CaO3Sn2 (P4/nmm) | DFT (LDA) | lowest optical phonon at the zone centre (negative if imaginary): 37.83 cm⁻¹
Pd2Co3 (I4/mmm) | SevenNet-0 (machine-learned potential) | lowest optical phonon at the zone centre (negative if imaginary): 89.00 cm⁻¹
MnFe2Co3Ni6 (Pmm2) | PET-OMat-S (machine-learned potential) | lowest optical phonon at the zone centre (negative if imaginary): 114.5 cm⁻¹
As4Mg3Y2 (P-43m) | DFT (LDA) | lowest optical phonon at the zone centre (negative if imaginary): 65.22 cm⁻¹
NbCu5 (P6322) | PET-MAD-S 1.6 (machine-learned potential) | lowest optical phonon at the zone centre (negative if imaginary): 37.60 cm⁻¹
HfO8Si3 (C222) | DFT (PBEsol) | lowest optical phonon at the zone centre (negative if imaginary): 138.2 cm⁻¹ | mean electronic relative permittivity: 3.621 | long-wavelength refractive index (mean over directions): 1.903
ordered Ge0.25Si0.75O2 (Cmmm), -3% biaxial strain in the (010) plane | rigid-ion Morse (force field) | lowest optical phonon at the zone centre (negative if imaginary): 53.30 cm⁻¹
AlAs3Ga2 (P3m1), +2.4% biaxial strain in the (0001) plane | PET-OMAD-S+D3(BJ) (machine-learned potential) | lowest optical phonon at the zone centre (negative if imaginary): 52.05 cm⁻¹
As5GaIn5Sb (P3m1) | MACE-MPA-0 (machine-learned potential) | lowest optical phonon at the zone centre (negative if imaginary): 25.51 cm⁻¹
cubic strontium titanate, +3% biaxial strain in the (001) plane | rigid-ion Morse (force field) | lowest optical phonon at the zone centre (negative if imaginary): 154.0 cm⁻¹
MgZnO2 (R-3m), +3% uniaxial strain along [11-20] | DFT (PBEsol) | lowest optical phonon at the zone centre (negative if imaginary): 101.5 cm⁻¹ | mean electronic relative permittivity: 4.148 | long-wavelength refractive index (mean over directions): 2.037
titanium dioxide-II (Pbcn) | DFT (PBEsol) | lowest optical phonon at the zone centre (negative if imaginary): 147.0 cm⁻¹ | mean electronic relative permittivity: 7.512 | long-wavelength refractive index (mean over directions): 2.741 [measured: TiO2 (anatase, I41/amd): refractive index = 2.554 (at 589 nm); TiO2 (rutile, P42/mnm): electronic permittivity = 7.37 (weighted mean over directions)]
ordered Ag2Se0.25S0.75 (Pm-3m) | PET-OMat-S (machine-learned potential) | lowest optical phonon at the zone centre (negative if imaginary): -46.73 cm⁻¹
AlGaNP (P3m1) | DFT (LDA) | lowest optical phonon at the zone centre (negative if imaginary): 63.74 cm⁻¹
CoLa4O8Pd (C2/m) | MACE-MPA-0 (machine-learned potential) | lowest optical phonon at the zone centre (negative if imaginary): -159.5 cm⁻¹
ordered Hf0.75Ti0.25O2 (P-43m) | DFT (PBEsol) | lowest optical phonon at the zone centre (negative if imaginary): 102.0 cm⁻¹ | mean electronic relative permittivity: 5.557 | long-wavelength refractive index (mean over directions): 2.357 | birefringence (extraordinary less ordinary index): 0.000
B2O7PbSc2 (R32) | MACE-MPA-0 (machine-learned potential) | lowest optical phonon at the zone centre (negative if imaginary): 41.44 cm⁻¹
Hf2Rh3Zn3 (P4mm) | PET-OMAD-S (machine-learned potential) | lowest optical phonon at the zone centre (negative if imaginary): 89.97 cm⁻¹
Sn2Si3C5 (P3m1) | PET-OMat-S (machine-learned potential) | lowest optical phonon at the zone centre (negative if imaginary): 80.96 cm⁻¹
InLi2LuO4 (I-4m2), on the lattice of Li2ScInO4 | SevenNet-l3i5 (machine-learned potential) | lowest optical phonon at the zone centre (negative if imaginary): 79.32 cm⁻¹
ordered Ca0.5Sr0.5SnO3 (P4/mmm), at 8 GPa | DFT (PBEsol) | lowest optical phonon at the zone centre (negative if imaginary): -219.3 cm⁻¹
Ga2AlBAs4 (P3m1), -4.5% uniaxial strain along [1-100], other dimensions held | GFN1-xTB (tight binding) | lowest optical phonon at the zone centre (negative if imaginary): 17.36 cm⁻¹
CaPbSe2 (R-3m) | DFT (LDA) | lowest optical phonon at the zone centre (negative if imaginary): 73.47 cm⁻¹
Ba2HfZrAs4 (P4mm) | MACE-MPA-0 (machine-learned potential) | lowest optical phonon at the zone centre (negative if imaginary): 39.13 cm⁻¹
antifluorite lithium oxide, +3.6% biaxial strain in the (001) plane | DFT (PBE) | lowest optical phonon at the zone centre (negative if imaginary): 378.1 cm⁻¹ | mean electronic relative permittivity: 2.949 | long-wavelength refractive index (mean over directions): 1.717 | birefringence (extraordinary less ordinary index): 0.006 [measured: unstrained Li2O (Fm-3m): electronic permittivity = 2.68 (infrared reflectivity); unstrained Li2O (cubic, Fm-3m): refractive index = 1.644 (at 589 nm, 298 K)]
ordered Mg0.75Zn0.25O (P3m1) | DFT (LDA) | lowest optical phonon at the zone centre (negative if imaginary): 93.46 cm⁻¹ | mean electronic relative permittivity: 3.332 | long-wavelength refractive index (mean over directions): 1.825 | birefringence (extraordinary less ordinary index): -0.017
4H-zinc sulfide | r2SCAN+D4 | lowest optical phonon at the zone centre (negative if imaginary): 56.57 cm⁻¹ | mean electronic relative permittivity: 5.413 [measured: ZnS (phase not stated): electronic permittivity = 5.1 (square of refractive index)]
AlB3N3P (Pmm2) | GFN1-xTB (tight binding) | lowest optical phonon at the zone centre (negative if imaginary): -243.3 cm⁻¹
KLiH2S2 (P-4m2), at 12 GPa | DFT (PBEsol) | lowest optical phonon at the zone centre (negative if imaginary): -446.1 cm⁻¹
HfLi8O6 (R-3) | DFT (PBE) | lowest optical phonon at the zone centre (negative if imaginary): 189.7 cm⁻¹ | mean electronic relative permittivity: 3.332 | long-wavelength refractive index (mean over directions): 1.825 | birefringence (extraordinary less ordinary index): 0.026
fluorite-type CoSi2 (Fm-3m), -3% uniaxial strain along [111] | PET-MAD-S 1.6 (machine-learned potential) | lowest optical phonon at the zone centre (negative if imaginary): 306.3 cm⁻¹
rubidium graphite (P6/mmm) | PET-MAD-S 1.6 (machine-learned potential) | lowest optical phonon at the zone centre (negative if imaginary): 59.03 cm⁻¹